Q: What does PET-MAD-S 1.6 (machine-learned potential) give for wurtzite GaAs?
A: The average volume per atom is 23 Å³/atom.
Measurements on GaAs (F-43m) find a volume of 22.59 Å³/atom (diffraction).

Task: estimate the r2SCAN result for PrAlGe [#109].
Answer: average volume per atom 23 Å³/atom
In experiments on PrAlGe (I41md), the volume is 22.07 Å³/atom (diffraction).

Task: estimate the r2SCAN result for Rh4Cu5 [I4/mmm].
Answer: average volume per atom 13 Å³/atom

Task: estimate the PET-OMat-S (machine-learned potential) result for Li3CeBi2 [#12].
Answer: average volume per atom 24 Å³/atom
Experiment gives Li3CeBi2 (P-3m1) a volume of 23.63 Å³/atom (200 K, diffraction).

Q: What does PBEsol give for BaPdAg2Ga4 [#166]?
A: The average volume per atom is 20 Å³/atom.

Q: What does HSE06 give for K2TeIBr3 [#42]?
A: The average volume per atom is 40 Å³/atom.

Q: What does PET-OMat-S (machine-learned potential) give for CoRh4 [#87]?
A: The average volume per atom is 14 Å³/atom.

Task: estimate the r2SCAN result for Cd2Zn3S2Te3 [#160].
Answer: average volume per atom 27 Å³/atom

Q: What does PET-OMat-S (machine-learned potential) give for Co4GaAl3 [#47]?
A: The average volume per atom is 12 Å³/atom.

Q: What does r2SCAN give for PbSnO3 [#12]?
A: The average volume per atom is 16 Å³/atom.
When PbSnO3 (Fd-3m) is measured, the volume is 15.39 Å³/atom (diffraction).

Q: What does SevenNet-0+D3(BJ) (machine-learned potential) give for Hg5SeTe4 [#8]?
A: The average volume per atom is 34 Å³/atom.

Task: estimate the PBEsol result for zinc blende BaS.
Answer: average volume per atom 42 Å³/atom
Measurements on BaS (Fm-3m) find a volume of 32.58 Å³/atom (diffraction).

Task: estimate the PBEsol result for Zn4S3Te [#8].
Answer: average volume per atom 21 Å³/atom

Task: estimate the SevenNet-l3i5 (machine-learned potential) result for NbIr [#11] (remark: doubtful: it relaxed to a cell whose proportions differ from the given one's by over 8%).
Answer: average volume per atom 16 Å³/atom
When NbIr (P4/mmm) is measured, the volume is 15.66 Å³/atom (diffraction).

Task: estimate the HSE06 result for orthorhombic perovskite KNbO3.
Answer: average volume per atom 13 Å³/atom
As measured, it has a volume of 12.94 Å³/atom (diffraction).

Q: What does PBEsol give for In2Te [#164]?
A: The average volume per atom is 30 Å³/atom.

Task: estimate the PBEsol result for SrGaF5 [C2/c].
Answer: average volume per atom 16 Å³/atom

Task: estimate the PBEsol result for RhNiSi4 [#12].
Answer: average volume per atom 14 Å³/atom

Task: estimate the HSEsol result for Ru4Co5 [#139] (remark: doubtful).
Answer: average volume per atom 12 Å³/atom

Q: What does HSE06 give for Zr4SeS7 [R3m]?
A: The average volume per atom is 24 Å³/atom.

Task: estimate the MACE-MPA-0 (machine-learned potential) result for Mg4Au5Al [P4/mmm].
Answer: average volume per atom 18 Å³/atom

Q: What does PBEsol+D3(BJ) give for Zn2GeSiAs4 [#82]?
A: The average volume per atom is 21 Å³/atom.

Q: What does rVV10 give for 1T-TaTe2 [#164]?
A: The average volume per atom is 28 Å³/atom.
Experimentally, TaTe2 (C2/m) has a volume of 26.32 Å³/atom (diffraction).

Task: estimate the BEEF-vdW result for TaNb3Ni2Si4 [#8].
Answer: average volume per atom 14 Å³/atom

Q: What does r2SCAN give for ScHfZn2 [#225]?
A: The average volume per atom is 18 Å³/atom.

Task: estimate the MACE-MPA-0+D3(BJ) (machine-learned potential) result for Nb2Ir2GaSb [I-42d].
Answer: average volume per atom 19 Å³/atom

Q: What does MACE-MPA-0 (machine-learned potential) give for NaLi7O8 [Imm2]?
A: The average volume per atom is 11 Å³/atom.

Task: estimate the MACE-MPA-0 (machine-learned potential) result for BaCu2O2 [#141].
Answer: average volume per atom 17 Å³/atom
Experiment gives it a volume of 16.48 Å³/atom (diffraction).

Task: estimate the r2SCAN result for InSbSe2 [#166].
Answer: average volume per atom 27 Å³/atom

Q: What does PET-OMat-S (machine-learned potential) give for V2Mo2Si7Ge [#8]?
A: The average volume per atom is 13 Å³/atom.

Q: What does SevenNet-l3i5 (machine-learned potential) give for Cd3Mg2S4Se [#44]?
A: The average volume per atom is 20 Å³/atom.

Q: What does r2SCAN give for MgCd2S2Te [#8]?
A: The average volume per atom is 28 Å³/atom.